{"compound": "AgNi2VS4", "space_group": "P-42m", "method": "PBEsol+SOC", "magnetic moment per atom [μB per atom]": 0.2}
{"compound": "Tl2Pb2S3", "space_group": "C2/m", "system": "+2% biaxial strain in the (001) plane", "method": "BEEF-vdW", "elastic strain energy [meV atom⁻¹]": 4.069, "average of the two in-plane principal stresses (tension taken as positive) [GPa]": 1.052}
{"compound": "wurtzite beryllium oxide", "space_group": "P63mc, #186", "system": "under uniaxial strain of +2% in the [11-20] direction", "method": "r2SCAN", "unit-cell parameter a [Å]": 2.698, "unit-cell edge length c [Å]": 4.364, "calculated density [g/cc]": 2.983, "⟨d_NN⟩ [Å]": 1.645, "shortest center-to-vertex distance in the Be coordination polyhedron [Å]": 1.645, "maximum distance from Be to its first-shell neighbors [Å]": 1.659, "measured": "unstrained BeO (P63mc): density 3.03 g/cm³ (293 K); unstrained BeO (wurtzite, P63mc): a = 2.698, c = 4.376 Å"}
{"compound": "ScZrGe4", "space_group": "F-43m", "method": "r2SCAN", "average DOS within approximately ±0.2 eV of the Fermi level [states/eV per atom]": 0.815, "Drude plasma energy ħω_p averaged over directions [eV]": 4.094, "product of resistivity and electron mean free path, averaged over directions [10⁻¹⁶ Ω m²]": 12.63}
{"compound": "HfV2", "space_group": "I4/mmm, #139", "method": "r²SCAN+SOC", "atomic volume [Å³ per atom]": 16, "measured": "HfV2 (Fd-3m): volume 16.80 Å³/atom (diffraction)"}
{"compound": "ZnHgSeTe", "space_group": "P3m1, #156", "method": "Stillinger-Weber (force field)", "second-order elastic constant C44 [GPa]": 15.26, "ν_H": 0.348, "longitudinal wave velocity of the polycrystalline aggregate [km/s]": 3.251, "aggregate shear-wave velocity V_S [km/s]": 1.570, "Debye temperature Θ_D from the average sound velocity [K]": 173.3}
{"compound": "CdAlBiTe", "space_group": "R3m, #160", "method": "PET-OMAD-S (machine-learned potential)", "second-order elastic constant C44 [GPa]": 15.24, "ν_H": 0.312, "longitudinal wave velocity of the polycrystalline aggregate [km/s]": 3.258, "aggregate shear-wave velocity V_S [km/s]": 1.702, "Debye temperature Θ_D from the average sound velocity [K]": 176.9}
{"compound": "MgZn2SeTe2", "space_group": "P3m1", "method": "revTPSS", "ΔE_f [eV per atom]": -0.6}
{"compound": "SnPbZn2SeTe3", "space_group": "Pm, #6", "method": "BEEF-vdW", "remark": "doubtful", "electron effective mass m* [m₀]": 0.10}
{"compound": "GaZn2Ge", "space_group": "R3m, #160", "system": "lattice parameters set to GaAl2Ge values", "method": "HISS", "average DOS within approximately ±0.2 eV of the Fermi level [states/eV per atom]": 0.338, "Fermi velocity averaged over the Fermi surface [10⁵ m/s]": 12.14}
{"compound": "RbKLiP", "space_group": "P63mc", "method": "PBEsol", "remark": "doubtful: the gap is so narrow that the bands may be crossed or inverted", "calculated band gap [eV]": 0.0}
{"compound": "orthorhombic silicon disulfide", "space_group": "Ibam, #72", "method": "PBEsol+D3(BJ)", "remark": "doubtful: it relaxed to a cell whose proportions differ from the given one's by over 8%; without LO-TO splitting", "highest phonon wavenumber at q = 0 (without LO–TO splitting) [cm⁻¹]": 617, "measured": "highest zone-centre phonon 630 cm⁻¹ (bulk chain structure of edge-sharing tetrahedra, Raman)"}
{"compound": "Al4P3As", "space_group": "Amm2, #38", "method": "LDA", "remark": "doubtful: it includes the strain energy of another functional's geometry", "ΔE_f [eV per atom]": -0.6}
{"compound": "SnSi7C8", "space_group": "F-43m, #216", "method": "PBEsol+D3(BJ)", "remark": "doubtful: it includes the strain energy of another functional's geometry", "ΔE_f [eV per atom]": -0.1}
{"compound": "NbNiGe", "space_group": "I4/mmm, #139", "method": "LDA", "average DOS within approximately ±0.2 eV of the Fermi level [states/eV per atom]": 0.708}
{"compound": "AlSnTe3", "space_group": "P-31m", "system": "-2% biaxial strain in the (0001) plane", "method": "rVV10", "elastic strain energy [meV atom⁻¹]": 8.343, "average of the two in-plane principal stresses (tension taken as positive) [GPa]": -2.084}
{"compound": "wurtzite gallium phosphide", "method": "LDA", "atomic volume [Å³ per atom]": 20, "measured": "GaP (F-43m): volume 20.24 Å³/atom (diffraction)"}
{"compound": "Mg7Se2Te5", "space_group": "R3m, #160", "system": "sheared by +3.6% between the [11-20] and [0001] axes", "method": "PBEsol", "calculated band gap [eV]": 1.8}
{"compound": "Pb6S3Se2Te", "space_group": "P3m1, #156", "method": "HSE06", "electron effective mass m* [m₀]": 0.30}
{"compound": "EuLa2Ga3", "space_group": "P4/mmm, #123", "method": "PBEsol", "calculated density [g/cc]": 7.023, "⟨d_NN⟩ [Å]": 3.189, "unit-cell parameter a [Å]": 3.694, "unit-cell edge length c [Å]": 11.07, "Eu-site bond length averaged over the 14 nearest neighbours [Å]": 3.384}
{"compound": "Nb4ZnC2P", "space_group": "P-6m2", "method": "MACE-MPA-0 (machine-learned potential)", "second-order elastic constant C44 [GPa]": 119.4, "ν_H": 0.272, "longitudinal wave velocity of the polycrystalline aggregate [km/s]": 6.554, "aggregate shear-wave velocity V_S [km/s]": 3.669, "Debye temperature Θ_D from the average sound velocity [K]": 500.4}
{"compound": "ZrSnTe4", "space_group": "P3m1, #156", "method": "vdW-DF3-opt1", "average DOS within approximately ±0.2 eV of the Fermi level [states/eV per atom]": 0.422}
{"compound": "HfZrMoTe6", "space_group": "P3m1", "method": "optPBE-vdW", "ΔE_f [eV per atom]": -0.6}
{"compound": "BeCd4Te5", "space_group": "I-4", "method": "PET-OMat-S (machine-learned potential)", "B_0 [GPa]": 38}